DFT results

- KBiS2 (R-3m): G0W0 with spin-orbit coupling calculated bandgap 1.7 eV [lab value: optical gap = 1.55 eV (at room temperature, by diffuse reflectance, on a powder)]
- P8O17 (Pm, monoclinic): r2SCAN+rVV10 magnetization M 0.0 μ_B/atom
- Cu3Al5 (F-43m): r2SCAN signed distance to the hull of all other phases (positive above) 44 meV/atom, Fermi-level density of states 0.27 per eV per atom
- KB2PO6 (Cc, monoclinic): r2SCAN+rVV10 cell volume per atom 14 Å³ per atom
- Li2CeN2 (P-3m1): r2SCAN+rVV10 crystal density 5.06 g/cm^3, signed distance to the hull of all other phases (positive above) -143 meV/atom, cohesive energy 4.59 eV atom⁻¹
- CsAuH3 (P4_2/mnm, tetragonal): r2SCAN+rVV10 cell volume per atom 18 Å³ per atom
- LiRaLaCl6 (P3): HSE06 calculated Eg (direct) 6.04 eV
- SrIn2 (P63/mmc): phonons alone in PBEsol, at 300 K electronic mean free path ℓ at T = 300 K 22.7 nm